Simulation summary

Formula; Symmetry; System; Functional; Remark; Result; observed
face-centered tetragonal indium metal; -; +1.6% strain along the [110] axis, no transverse cell relaxation; optB86b-vdW; -; "electronic density of states near the Fermi level (within about 0.2 eV) 0.439 states/eV per atom; average Fermi velocity 15.09 10⁵ m/s; ħω_p (directional average) 10.09 eV; orientation-averaged ρλ product 7.649 10⁻¹⁶ Ω m²"; unstrained In (I4/mmm): plasma energy 10.9 eV (unrestricted Drude plus two-Lorentz fit)
hexagonal BaPd3Ga2; P6/mmm; -; PBEsol; -; average volume per atom 19 A^3/atom; -
tetragonal AgHg2GaTe4; I-42m; (001)-plane biaxial strain: +2.4%; LDA; -; average volume per atom 32 A^3/atom; -
trigonal Ti2ZrS3Se3; P3m1; P = 2 GPa; r2SCAN+D3(BJ); without LO-TO splitting; ω_max(Γ) 366 cm-1; -
rhombohedral Sn8SSe3Te4; R-3m; -; PBEsol; -; "Hill-averaged shear modulus G_H 30.30 GPa; modulus of elasticity (Hill average) 76.46 GPa; elastic stiffness constant C11 93.20 GPa; elastic stiffness constant C12 27.50 GPa; elastic stiffness constant C13 41.68 GPa; elastic stiffness constant C33 73.08 GPa"; -
cubic MgHfRuAu; F-43m; -; PBEsol; without LO-TO splitting; ω_max(Γ) 278 cm-1; -
trigonal In2AgSn2; P-3m1; -; optB88-vdW; -; average volume per atom 29 A^3/atom; -
tetragonal MgZnTe2; P-4m2; (001)-plane biaxial strain: -2.25%; r²SCAN; -; perpendicular strain ε_⊥ along the (001) normal 2.540 %; -